When ordered ZnSe₀.₄Te₀.₆ (space group No. 160) is calculated with MS1, the V/N is 26.2 Å3/atom.
We ran HSE06 on Ca₃PCl₃ (space group No. 65) and found that its V/N is 26.4 Å3/atom. Experiment gives Ca3PCl3 (Pm-3m) a volume of 26.22 Å³/atom (diffraction).
When LuInNb2O8 (space group Cm) is calculated with r²SCAN, the theoretical Eg is 3.86 eV.
We ran PET-OMat-S (machine-learned potential) on GaO (space group No. 71) (ε_biax = +3% in the (001) plane) and found that its E_strained − E_unstrained is 16.60 meV per atom and its avg. in-plane stress (+ = tension) is 6.018 GPa.
We ran r²SCAN on ordered TiIn₀.₂Al₀.₈ (space group No. 123) and found that its heat of formation is -0.41 eV per atom.
We ran AM05 on Ti6Al3CN2 (space group C2/m) and found that its D(E) averaged from about 0.4 eV below to about 0.4 eV above EF is 0.475 states/eV per atom.
We ran HSE06 on cubic CaSiO3 perovskite (space group Pm-3m) (+4.5% biaxial strain in the (110) plane) and found that its theoretical minimum direct band gap is 5.393 eV, its E_strained − E_unstrained is 58.70 meV per atom and its avg. in-plane stress (+ = tension) is 21.25 GPa.
When In₄GaNAs₄ (space group No. 82) is calculated with r2SCANh, the theoretical Eg is 0.51 eV.